| compound | symmetry | theory | result | measured |
|---|---|---|---|---|
| C₅H₁₆N₂O₁₁S₂U | P1̄ | r2SCAN+rVV10 | principal component of the electric field gradient at the uranium site 104 ×10²¹ V/m²; uranium electric field gradient (EFG) asymmetry parameter 0.30 | - |
| YAgAuZn | F4̄3m | r2SCAN | total DOS at the Fermi energy calculated with SOC 0.59 per eV per atom | - |
| Er₃Ni₆Al₂ | Im3̄m | r2SCAN | first-neighbor distance r(Ni–Al) 2.44 angstrom; first-neighbor distance r(Er–Ni) 2.74 angstrom | - |
| C₄H₉ClN₂ | C2/c | r2SCAN+rVV10 | average volume per atom 9 A^3/atom | volume = 9.49 Å³/atom (293 K, diffraction) |
| AgBrF₅ | P1̄ | r2SCAN+rVV10 | spacing between the uppermost valence band and the next one of like spin 0.07 eV | - |
| Hg₃MnS₂F₆ | P3̄m1 | HSE06 | calculated band gap 4.3 eV | - |
| Li₄PdCd | Cmcm | r2SCAN | interband imaginary permittivity ε″ at 3 eV 5.3; interband imaginary permittivity ε″ at 5 eV 1.7 | - |
| Y₂Zr₅Ir₃ | Cmc2₁ | r2SCAN | ω_p 1.93 eV; rms electron group velocity at E_F 1.80 ×10⁵ m/s; ρ_0λ product 25.5 ×10⁻¹⁶ Ω m²; ħω_p,min 1.30 eV; max. plasma freq. 2.62 eV; product of resistivity and electron mean free path along the most favourable axis 14.9 ×10⁻¹⁶ Ω m² | - |